DFT results

When pyrochlore La2Hf2O7 (Fd-3m) is calculated with GGA-PBE (remark: the highest of several), the zone-center LO phonon frequency is 620 cm⁻¹.
We ran r²SCAN on ferroelectric NaNO2 and found that its shear modulus (isotropic average) is 12.8 GPa, its E_iso is 33.8 GPa, its isotropic Poisson ratio ν is 0.317, its second-order elastic constant C11 is 37.7 GPa, its second-order elastic constant C12 is 25.1 GPa and its second-order elastic constant C13 is 11.2 GPa.
When L12 FePd3 is calculated with PBE+D3, the lattice constant a is 3.843 angstrom. When it is measured, a = 3.84 Å (L1_2 (AuCu3 type)).
We ran r2SCANh on ZnSe (remark: without LO-TO splitting) and found that its highest phonon wavenumber at q = 0 (without LO–TO splitting) is 205 cm⁻¹. Experiment gives ZnSe (F-43m) a highest zone-centre phonon of 205 cm⁻¹ (zinc blende, powder, 300 K, Raman scattering).
When fluorite-type SrCl2 (Fm-3m) is calculated with HSE, the calculated Eg (direct) is 6.83 eV. In experiments on it, the band gap is 7.5 eV.
When ilmenite FeTiO3 (R-3) is calculated with B3LYP, the calculated Eg (direct) is 2.68 eV.
We ran G₀W₀@PBE on orthorhombic ZnGeN2 (Pna21) (on the r2SCAN structure) and found that its calculated Eg (direct) is 3.25 eV. In experiments on it, the band gap is 3.3 eV (orthorhombic, direct).
We ran r²SCAN on YTe3 (Cmcm) and found that its volume is 31 Å³ per atom.
We ran PBE0 on cubic perovskite KMnF3 (Pm-3m) and found that its incompressibility is 66 GPa. As measured, KMnF3 (Pm-3m) has a bulk modulus of 63.22 GPa (perovskite, single crystal, 298 K, isothermal, ultrasonic pulse).
When NaCl-type YbS is calculated with PET-OMat, harmonic, on a structure that the potential relaxed and DFT didn't, the TO phonon frequency at Γ is 270 cm⁻¹. In the lab, it shows a zone-centre TO phonon of 195 cm⁻¹ (300 K).
We ran optB86b-vdW on full-Heusler Ru2TiSi and found that its volume is 13 Å³ per atom.
When triclinic Tl4Nb2S11 (P-1) is calculated with BLYP (remark: it relaxed far from the starting structure), the calculated band gap Eg is 1.4 eV.
When rutile MnF2 (P42/mnm) is calculated with GGA-PBEsol, the spin magnetic moment of Mn is 4.10 μ_B. In the lab, it shows an ordered moment of 5 μB (rutile, for Mn).
We ran r2SCAN+rVV10, at 300 K with vibrations on alpha-Mg3Bi2 (P-3m1) and found that its volume is 28 Å³ per atom.
When daubréelite (FeCr2S4) is calculated with PBE0, the calculated Eg (direct) is 2.80 eV.
When tetragonal CoTa2O6 (P42/mnm) is calculated with PBE+D3 (remark: D3 may have made this false), the static k value is 37. In the lab, CoTa2O6 (P42/mnm) shows a static permittivity of 29 (microwave dielectric measurement).
We ran OFR2 on cubic LuPd3 (Pm-3m) and found that its ΔEf is -0.9 eV per atom.
When BeAl2O4 (Pnma) is calculated with RPBE, the lattice constant a is 9.577 angstrom, the unit-cell parameter b is 5.571 angstrom and the unit-cell parameter c is 4.496 angstrom. When it is measured, a = 9.402, b = 5.475, c = 4.426 Å (diffraction, on the paper's own axes).
When hexagonal Ti2GaN (P63/mmc) is calculated with rVV10, the volume is 13 Å³ per atom.
We ran HSE on A15 Nb3Au and found that its magnetization M is 0.4 μ_B/atom.
We ran GGA-PBE on Cd3As2 (I41/acd) and found that its ΔEf is -0.1 eV per atom. Experiment gives it a formation enthalpy of -41.84 kJ/mol, or -0.08673 eV/atom (tetragonal, 298 K).
When L12 Pd3Sn (Pm-3m) is calculated with optB88-vdW, the volume is 16 Å³ per atom. In the lab, it shows a volume of 15.71 Å³/atom (diffraction).
When NaBa2Cu3S5 (C2/m) is calculated with r2SCAN+D3, the volume is 21 Å³ per atom. Experiment gives it a volume of 21.12 Å³/atom (150 K, diffraction).
When C14 Laves phase TaFe2 is calculated with vdW-DF-cx, the volume is 12 Å³ per atom.